First-principles data

When Cs2ZrI3Cl3 (space group No. 42) is calculated with hybrid DFT (HSE06), the mean atomic volume is 41.9 Å3/atom.
When XeF2 (space group No. 139) (at 2 GPa) is calculated with B1WC, the calculated bandgap is 4.17 eV.
When Li2SnBr6 (space group No. 162) is calculated with TASK, the hole effective mass (harmonic mean over directions) is 1.256 mₑ.
When HfZrNbN3 (space group No. 156) (on the lattice of HfTiNbN3) is calculated with DFT-PBEsol, the mean density of states in a window of roughly ±0.2 eV centred on EF is 0.317 states/eV per atom.
We ran PET-OMat-S+D3(BJ) (machine-learned potential) on SrBr2 (space group No. 166) and found that its mean atomic volume is 36.2 Å3/atom. When SrBr2 (P4/n) is measured, the volume is 32.22 Å³/atom (diffraction).
When La3YAu4Sn4 (space group No. 12) is calculated with BEEF-vdW, the mean density of states in a window of roughly ±0.4 eV centred on EF is 0.497 states/eV per atom.
When SnW2S8 (space group P-3m1) is calculated with rev-vdW-DF2, the heat of formation is -0.20 eV per atom.
When V2NbIr3 (space group No. 123) is calculated with DFT (r2SCAN) (remark: without LO-TO splitting), the maximum zone-center phonon frequency (no LO-TO splitting) is 297 cm-1.
We ran PBEsol+SOC on 2H-CuCrO2 (spins up-up-down-down) and found that its highest spin magnetic moment among all atomic sites is 2.812 μB, its magnitude of the largest atomic orbital magnetic moment is 0.030 μB and its E − E(FM start) is -1.382 meV per Cr atom. Measurements on CuCrO2 (R-3m) find an ordered moment of 2.8 μB (for Cr, give or take 0.2, the largest moment of an elliptical helix, at 5 K, by neutron diffraction, on a single crystal).
When TiVFeCo (space group No. 216) (-0.8% biaxial strain in the (001) plane) is calculated with PBEsol+DMFT, the maximum long-time d-shell magnetic moment in the paramagnetic phase is 0.686 μB, the max. instantaneous d moment is 1.947 μB and the quasiparticle mass enhancement is 1.918.
When Nb2Rh (space group No. 69) is calculated with DFT-PBEsol, the wavenumber of the lowest-lying optical phonon at the Brillouin zone centre (negative if imaginary) is 105.1 cm-1.
When ZrNiSi3 (space group No. 65) (at 12 GPa) is calculated with MS0, the mean density of states in a window of roughly ±0.2 eV centred on EF is 0.200 states/eV per atom.
When Ag9Cu (space group No. 47) is calculated with hybrid DFT (HSE06), the heat of formation is 0.02 eV per atom.
We ran DFT (r2SCAN) on LiIn3As2S2 (space group P-4m2) and found that its mean atomic volume is 25.5 Å3/atom.
We ran MACE-MPA-0 (machine-learned potential) on fluorite-type AuAl2 (+1% biaxial strain in the (111) plane) and found that its mean atomic volume is 18.8 Å3/atom. In experiments on unstrained AuAl2 (Fm-3m), the volume is 18.00 Å³/atom (diffraction).
We ran DFT (r2SCAN) on ZrCrP (space group No. 62) and found that its K0 is 147 GPa.
We ran HISS on CrMo2C2 (space group No. 166) (on the lattice of VMo2C2) and found that its mean density of states in a window of roughly ±0.2 eV centred on EF is 0.281 states/eV per atom, its spin polarization around the Fermi energy is -21.34 % and its highest spin magnetic moment among all atomic sites is 2.504 μB.
We ran r2SCAN+rVV10 on ReTe2Cl12 (space group No. 2) (-2.4% uniaxial strain along [001]) and found that its mean atomic volume is 26.4 Å3/atom. In experiments on unstrained ReTe2Cl12 (R-3), the volume is 28.20 Å³/atom (diffraction).
We ran WC on SrLiBi (space group No. 187) and found that its mean atomic volume is 29.7 Å3/atom.
When CeAu6Si2 (space group No. 123) is calculated with DFT-PBEsol, the heat of formation is -0.36 eV per atom.
We ran hybrid DFT (HSE06) on Cd2Ru3O8 (space group No. 12) (remark: doubtful) and found that its mean atomic volume is 12.0 Å3/atom.
When AgSnZnMnSe4 (space group No. 5) (spins up-up-down) is calculated with DFT (LDA), the mean density of states in a window of roughly ±0.4 eV centred on EF is 0.308 states/eV per atom, the spin polarization around the Fermi energy is -1.72 %, the highest spin magnetic moment among all atomic sites is 3.712 μB and the energy difference ΔE with respect to the FM-initialised solution is 68.36 meV per Mn atom.
We ran DFT-PBEsol on In6WO12 (space group R-3) (+0.75% biaxial strain in the (11-20) plane) and found that its mean atomic volume is 12.4 Å3/atom. When unstrained In6WO12 (R-3) is measured, the volume is 12.19 Å³/atom (diffraction).
When CdHg4Te5 (space group No. 82) is calculated with DFT (r2SCAN), the unit-cell parameter a is 10.39 Å, the lattice constant c is 6.573 Å, the ρ_calc is 7.260 g/cm3 and the mean NN distance is 2.844 Å.